Computed values

PET-OMat-S+D3(BJ) (machine-learned potential) gives Mg<sub>2</sub>CdCl<sub>6</sub> [C2/m] a lowest ω<sub>opt</sub>(Γ) (< 0 if imaginary) of 52.54 cm^-1.
DFT-HSE06 predicts that BaBi<sub>2</sub>Sc<sub>2</sub>S<sub>7</sub> [R32] has a volume of 36.5 Å^3/atom.
PET-MAD-S 1.6 (machine-learned potential) gives Ta4Rh [I4/m] a volume of 17.1 Å^3/atom.
DFT-PBEsol gives Al5PSb4 [I-4] (remark: without LO-TO splitting) a highest optical phonon frequency at Γ of 391 cm^-1.
Experiment gives Ba3N2 (phase not stated) a formation enthalpy of -364 kJ/mol (298 K). DFT-HSE06 predicts that Ba<sub>3</sub>N<sub>2</sub> [P-3m1] has a ΔH<sub>f</sub> of -0.32 eV per atom.
DFT-HSE06 predicts that ScGaO3 [P63/mmc] has a calculated band gap E<sub>g</sub> of 3.78 eV.
mTASK predicts that Zr<sub>4</sub>Au<sub>4</sub>AlGa<sub>3</sub> [P-43m] has a median optical transition energy E<sub>med</sub> of 3.168 eV.
BEEF-vdW gives Sn<sub>4</sub>HgSeTe<sub>4</sub> [I4mm] a DOS within ~0.2 eV of E<sub>F</sub> of 0.289 states/eV per atom.
DFT-r2SCAN gives 4H-Ge [P63/mmc] (+4.5% shear strain between [11-20] and [1-100]) a total energy per atom referenced to zero strain of 8.114 meV per atom and a shearing stress (τ) of 2.528 GPa.
rev-vdW-DF2 gives BiAs<sub>5</sub>Se<sub>6</sub>Te<sub>3</sub> [P3m1] a ΔH<sub>f</sub> of -0.08 eV per atom.
DFT-r2SCAN predicts that BaAg4Se3 [Cmcm] has a hole effective mass (harmonic mean over directions) of 0.231 mₑ.
DFT-HSE06 gives ZrSnS<sub>4</sub> [P-4m2] a calculated E<sub>g</sub>^dir of 1.814 eV.
DFT-r2SCAN predicts that LiLuTe<sub>2</sub> [R-3m] has a volume of 27.9 Å^3/atom.
MACE-MPA-0 (machine-learned potential) predicts that NaTbSe2 [R-3m] (-1.5% biaxial strain in the (11-20) plane) has a total energy per atom referenced to zero strain of 2.926 meV per atom and an average in-plane stress (tensile positive) of -1.216 GPa.
DFT-r2SCAN gives ZnMoN<sub>2</sub> [P-6m2] a DOS within ~0.4 eV of E<sub>F</sub> of 0.359 states/eV per atom and an energy relative to the P63/mmc ordering of 341.6 meV per atom.
rev-vdW-DF2 gives ScGe<sub>3</sub>BiTe<sub>6</sub> [R3m] (pressurized to 6 GPa) a volume of 26.2 Å^3/atom.
mBEEF gives CdSnN<sub>2</sub> [I4<sub>1</sub>/amd] a volume of 13.0 Å^3/atom.
r2SCAN+rVV10 gives Zr<sub>2</sub>TiCrS<sub>8</sub> [P-3m1] (in the Zr<sub>2</sub>TiTaS<sub>8</sub> lattice) a DOS within ~0.4 eV of E<sub>F</sub> of 0.214 states/eV per atom, a spin polarisation of the electronic states near the Fermi level of 58.97 % and a highest spin magnetic moment among all atomic sites of 2.877 Bohr magnetons.
r2SCAN+D3(BJ) predicts that AsS<sub>2</sub> [P-3m1] has a volume of 19.9 Å^3/atom.
In the lab, unstrained WAlO4 (C2/m) shows a volume of 9.78 Å³/atom (diffraction). DFT-HSE06 gives WAlO<sub>4</sub> [C2/m] ((001) in-plane biaxial strain of +2.4%) a volume of 10.1 Å^3/atom.
PET-OMAD-S (machine-learned potential) predicts that ZrVMoGa<sub>4</sub> [I-4m2] has a volume of 15.4 Å^3/atom.
WC predicts that ordered Au<sub>3</sub>In<sub>0.5</sub>Al<sub>0.5</sub> [P4/mmm] has a DOS within ~0.2 eV of E<sub>F</sub> of 0.323 states/eV per atom.
Experiment gives unstrained MnGe (B20 cubic, P213) an ordered moment of 1.83 μB (for Mn, 10 K, neutron powder diffraction). HSE12s gives B20 MnGe (+1.5% uniaxial strain parallel to [001]) a DOS within ~0.2 eV of E<sub>F</sub> of 0.487 states/eV per atom, a spin polarisation of the electronic states near the Fermi level of -39.85 % and a highest spin magnetic moment among all atomic sites of 3.618 Bohr magnetons.
rVV10 gives SnSTe [R-3m] a ΔH<sub>f</sub> of -0.21 eV per atom.
DFT-PBEsol predicts that Ba2CoAgN2 [Pmmm] has a crystallographic density D<sub>x</sub> of 6.626 g cm⁻³, an average distance from each atom to its closest neighbor of 2.188 angstrom, an a of 3.545 angstrom, a b-axis lattice constant of 4.165 angstrom, a c of 7.969 angstrom and a mean Ag-site bond distance (CN = 2) of 2.082 angstrom.
MACE-MPA-0+D3(BJ) (machine-learned potential) predicts that LuAlTa2N4O2 [Fmm2] has a ΔH<sub>f</sub> of -1.57 eV per atom.
DFT-PBEsol predicts that In<sub>13</sub>C<sub>2</sub> [R-3m] has a volume of 27.9 Å^3/atom.
DFT-HSE06 gives ZrAl<sub>5</sub>C<sub>4</sub> [P3m1] (remark: without LO-TO splitting) a highest optical phonon frequency at Γ of 665 cm^-1.
PBEsol+D3(BJ) predicts that Cd<sub>5</sub>PbS<sub>3</sub>Se<sub>3</sub> [P3m1] (remark: doubtful: it includes the strain energy of another functional's geometry) has a ΔH<sub>f</sub> of -0.49 eV per atom.
DFT-r2SCAN predicts that Ir<sub>2</sub>GaB<sub>2</sub> [I4/mmm] has a volume of 11.5 Å^3/atom.
r2SCAN+D3(BJ) gives AlSe [P6<sub>3</sub>mc] a crystallographic density D<sub>x</sub> of 3.528 g cm⁻³, an average distance from each atom to its closest neighbor of 2.443 angstrom, an a of 3.742 angstrom, a c of 32.90 angstrom and a mean Al-site bond distance (CN = 4) of 2.475 angstrom.
WC gives RuNiPtAl [F-43m] (remark: doubtful: it includes the strain energy of another functional's geometry) a ΔH<sub>f</sub> of -0.21 eV per atom.